Simulation summary

crystal  space group  system  functional  volume [Å³/atom]  observed
ordered SrZr0.5Ti0.5O3  Fm-3m, cubic  -  rigid-ion Morse (force field)  13  -
karrooite (magnesium dititanate)  -  P = 5 GPa  rigid-ion Morse (force field)  11  MgTi2O5 (Cmcm) at ambient pressure: volume = 11.37 Å³/atom (diffraction)